DFT results

PBEsol gives a sheet of tantalum disulfide (remark: without LO-TO splitting) a highest Γ-point phonon frequency of 376 cm-1. PBEsol predicts that α-quartz SiO2 [P3221] (remark: without LO-TO splitting) has a highest Γ-point phonon frequency of 1140 cm-1. Measurements on it find a highest zone-centre phonon of 1157 cm⁻¹ (1.5 K, infrared reflectivity fit). PET-OMat-S (machine-learned potential) gives CoLi2Cl4 [No. 65] (under uniaxial strain of +1.6% in the [100] direction) (remark: without LO-TO splitting) a highest Γ-point phonon frequency of 322 cm-1. r2SCAN predicts that Ge3Si5 [Cmm2] (remark: without LO-TO splitting) has a highest Γ-point phonon frequency of 491 cm-1. SevenNet-0 (machine-learned potential) predicts that magnesium titanate [No. 140] (remark: without LO-TO splitting) has a highest Γ-point phonon frequency of 860 cm-1. Experiment gives MgTiO3 (R-3) a highest zone-centre phonon of 714 cm⁻¹ (powder, 293 K, Raman spectroscopy). PBE predicts that YRbS2 [No. 166] ((11-20) plane strained biaxially by +1%) (remark: without LO-TO splitting) has a highest Γ-point phonon frequency of 259 cm-1. PET-MAD-S 1.6 (machine-learned potential) gives InBP2 [No. 115] (remark: without LO-TO splitting) a highest Γ-point phonon frequency of 660 cm-1. PET-OMat-S (machine-learned potential) gives B3AlP2As2 [No. 160] (remark: without LO-TO splitting) a highest Γ-point phonon frequency of 754 cm-1.